Computed values

## tetragonal UFe2P2 [I4/mmm, tetragonal], NM calculation
r²SCAN results
atomic volume: 13 Å^3/atom

## monoclinic manganic fluoride [P21/c, monoclinic]
HSE06 results
HSE06 band gap: 2.29 eV

## tetragonal RbK2Mg2F7 [I4/mmm, tetragonal]
HSE06 results
computed minimum direct band gap: 9.14 eV

## monoclinic CsTlY2S4 [P2/m, monoclinic]
HSEsol results
formation energy: -1.9 eV per atom

## orthorhombic titanium(III) oxide chloride [Pmmn, orthorhombic], element: Ti
r2SCAN+U+V (U and V by linear response) results
maximum local magnetic moment (r2SCAN+U+V): 0.70 Bohr magnetons

## trigonal K2LiAlH6 [P-3m1, trigonal]
r²SCAN results
remark: the crystal is unstable
reaction energy for H2 evolution: 0.97 eV per molecule

## hexagonal V5Pd [P6322, hexagonal]
PBE results
net magnetization: 0.0 μ_B/atom

## orthorhombic potassium sulfocyanide [Pbcm, orthorhombic]
r²SCAN results
atomic volume: 21 Å^3/atom
lab value: volume = 20.93 Å³/atom (diffraction)